DFT results

r²SCAN+U, quasi-harmonic to first order predicts that Li5V3O8 (C2/m) has an αV/3 (300 K, r2SCAN+U) of 15.2 ppm/°C, a mean αL (r²SCAN+U, 300–1000 K) of 17.9 ppm/°C, a r2SCAN+U Grüneisen parameter γ at 300 K of 1.46 and a (∂p/∂T)_V (300 K, r2SCAN+U) of 5.26 MPa/K.
r²SCAN+U, quasi-harmonic to first order predicts that Er2Mo2O7 (P2_1) has an αV/3 (300 K, r2SCAN+U) of 5.8 ppm/°C, a mean αL (r²SCAN+U, 300–1000 K) of 6.9 ppm/°C, a r2SCAN+U Grüneisen parameter γ at 300 K of 0.99 and a (∂p/∂T)_V (300 K, r2SCAN+U) of 2.61 MPa/K.
r²SCAN+U, quasi-harmonic to first order predicts that Y2Mo2O7 (I4_1/a) has an αV/3 (300 K, r2SCAN+U) of 9.6 ppm/°C, a mean αL (r²SCAN+U, 300–1000 K) of 10.8 ppm/°C, a r2SCAN+U Grüneisen parameter γ at 300 K of 2.11 and a (∂p/∂T)_V (300 K, r2SCAN+U) of 5.50 MPa/K.
r²SCAN+U, quasi-harmonic to first order gives 9R-barium manganite an αV/3 (300 K, r2SCAN+U) of 10.9 ppm/°C, a mean αL (r²SCAN+U, 300–1000 K) of 12.3 ppm/°C, a r2SCAN+U Grüneisen parameter γ at 300 K of 1.49 and a (∂p/∂T)_V (300 K, r2SCAN+U) of 3.71 MPa/K.
r²SCAN+U, quasi-harmonic to first order predicts that Zn2BeFeSi2O8 (R3) has an αV/3 (300 K, r2SCAN+U) of 1.8 ppm/°C, a mean αL (r²SCAN+U, 300–1000 K) of 3.5 ppm/°C, a r2SCAN+U Grüneisen parameter γ at 300 K of 0.29 and a (∂p/∂T)_V (300 K, r2SCAN+U) of 0.70 MPa/K.
r²SCAN+U, quasi-harmonic to first order predicts that SmVO4 (P21/c) has an αV/3 (300 K, r2SCAN+U) of 6.8 ppm/°C, a mean αL (r²SCAN+U, 300–1000 K) of 7.9 ppm/°C, a r2SCAN+U Grüneisen parameter γ at 300 K of 0.99 and a (∂p/∂T)_V (300 K, r2SCAN+U) of 2.33 MPa/K. In experiments on SmVO4 (I41/amd), the linear thermal expansion coefficient is 5.77 10⁻⁶/K (303 to 1173 K, high-temperature powder XRD).
r²SCAN+U, quasi-harmonic to first order gives BaSrTh2V4O12 (Pm) an αV/3 (300 K, r2SCAN+U) of 6.8 ppm/°C, a mean αL (r²SCAN+U, 300–1000 K) of 8.1 ppm/°C, a r2SCAN+U Grüneisen parameter γ at 300 K of 1.24 and a (∂p/∂T)_V (300 K, r2SCAN+U) of 3.33 MPa/K.